[HLE16] Mg2Ge2PSb3 (C2): hole effective mass (harmonic mean over directions) = 0.165 mₑ
[GGA-PBEsol] Zn5S2Se3 (Imm2), uniaxial [010] strain of +1.2%: static dielectric constant ε_0 = 9.9
[GGA-PBEsol] Au4In7Cu (P-43m) (remark: without LO-TO splitting): ω_max(Γ) = 163 cm^-1
[GGA-PBEsol] CaInGe (P3m1), fixed BaInGe cell: calculated band-gap energy = 0.00 eV
[DFT-LDA] β-MgAgSb (P4/nmm): calculated band-gap energy = 0.00 eV; vs observed: MgAgSb (I-4c2): band gap = 0.16 eV (estimate from experiment)
[HSE06+D3] stibnite Sb2S3, uniaxial [001] strain of -1%: calculated smallest direct gap = 1.984 eV, strain energy = 0.280 meV per atom, uniaxial stress σ (positive in tension) = -0.352 GPa; vs observed: unstrained Sb2S3 (Pnma): smallest direct gap = 1.72 eV (single crystal, direct, optical absorption)
[HSE] NbB4 (P6_3/mmc): ΔH_f = -0.24 eV atom⁻¹
[r2SCAN+D3(BJ)] HfZrS4 (P2/m), (001) in-plane biaxial strain of -2.4%: average volume per atom = 21.5 Å3/atom
[GGA-PBEsol] FeMn4 (I4/m): average volume per atom = 10.6 Å3/atom
[r²SCAN] SrCdC2N4 (R-3m), 1:1 superlattice (remark: doubtful): hole effective mass (harmonic mean over directions) = 0.967 mₑ
[mBEEF] Ga5In3N8 (P3m1): calculated smallest direct gap = 0.687 eV
[GGA-PBEsol] BaZnTe2O7 (Ama2), (001) in-plane biaxial strain of -2% (remark: without LO-TO splitting): ω_max(Γ) = 780 cm^-1
[PET-OMAD-S (machine-learned potential)] L12 Pt3In (Pm-3m) (remark: without LO-TO splitting): ω_max(Γ) = 184 cm^-1
[GGA-PBEsol] Ti2PtAgAl2 (P-6m2): cell parameter a = 4.425 Å, cell parameter along the c axis = 5.484 Å, volumetric mass density = 8.084 g/cm³, mean nearest-neighbour distance = 2.595 Å
[r²SCAN] Ca6S5Se (C2/m), at 4 GPa: cell parameter a = 6.889 Å, unit cell dimension b = 11.93 Å, cell parameter along the c axis = 6.888 Å, volumetric mass density = 2.986 g/cm³, mean nearest-neighbour distance = 2.785 Å, d_min(Se–first shell) = 2.856 Å
[DFT-LDA] TaWRu4Pt2 (I4/mmm): average volume per atom = 14.1 Å3/atom
[PBEsol+DMFT] Ta2FeCoPt4 (Cmmm): max. long-lived d moment (PM state) = 2.146 μB, largest instantaneous d-electron local moment = 2.488 μB
[PET-OMat-S (machine-learned potential)] CdMg3O4 (R-3m): bulk modulus B = 141 GPa
[r²SCAN] Mg4STe3 (Cm): CBM effective mass = 0.25 mₑ
[DFT-LDA] CsO4I (F-43m): shear modulus (VRH average) = 9.71 GPa, E_VRH = 25.54 GPa, elastic stiffness c11 = 37.86 GPa, elastic stiffness c12 = 15.60 GPa, elastic stiffness c44 = 8.86 GPa
[GGA-PBEsol] Mg2Cd2Se3Te (Pm): bulk modulus B = 46 GPa
[MEAM (force field)] V5Pd (Cmmm), ε = -2.25% along [001], all other strain components zero (remark: doubtful: it relaxed to a cell whose proportions differ from the given one's by over 8%): lowest optical phonon frequency at Γ (imaginary shown as negative) = 140.7 cm^-1
[PET-OMAD-S (machine-learned potential)] Zr2RuIn (P4/mmm), at 4 GPa: average volume per atom = 18.8 Å3/atom
[GGA-PBEsol] CdSnO3 (R3c): elastic stiffness c13 = 109.6 GPa, elastic stiffness c33 = 197.4 GPa, elastic stiffness c44 = 72.15 GPa, ν (Hill average) = 0.308, longitudinal wave velocity of the polycrystalline aggregate = 5.900 km s⁻¹, transverse elastic wave velocity in the polycrystal = 3.108 km s⁻¹; vs observed: CdSnO3 (perovskite structure, Pnma): longitudinal speed of sound = 6.33 km/s (polycrystal), transverse speed of sound = 3.38 km/s (polycrystal)